Measurements on bulk Sb2Se1.5Te1.5 (alloy) find an optical gap of 0.09 eV (optical properties). HSE06@PBE predicts that a two-dimensional crystal of Sb4Se3Te3 in Cm, No. 8 (1L nanosheet) has a calculated band gap Eg of 1.12 eV.

HSE06@PBE predicts that the (010) AuAlS3 surface in Cc, No. 9 (thickness t = 22.5 Å) (remark: doubtful: the step to a band edge, which was taken from another method's bands, may not hold here) has a calculated band gap Eg of 1.03 eV.

In the lab, Ba2In2O5 (Ima2) shows an optical gap of 2.94 eV (at an unstated temperature, by diffuse reflectance spectroscopy, on a polycrystal). DFT (PBE) predicts that Ba2In2O5 in Ima2, No. 46 has a calculated band gap Eg of 0.89 eV.

As measured, bulk HfO2 (monoclinic, P21/c) has a band gap of 5.7 eV. HSE06@PBE gives the (100) surface of rutile HfO2 in P42/mnm (9.7 Å film) a calculated band gap Eg of 6.05 eV.

DFT (PBEsol) gives Nb2BP in P63/mmc, No. 194 a calculated band gap Eg of 0.00 eV.

DFT-LDA predicts that the (100) HfSnO4 surface in Cmmm, No. 65 (thickness t = 10.2 Å) has a calculated band gap Eg of 1.09 eV.

DFT (PBEsol) predicts that the (100) Sc3Al2N5 surface in C2/m, No. 12 (thickness t = 17.6 Å) has a calculated band gap Eg of 0.85 eV.

DFT (PBEsol) predicts that a (10-10)-oriented slab of AlAs (film thickness ~14 Å) has a calculated band gap Eg of 1.40 eV.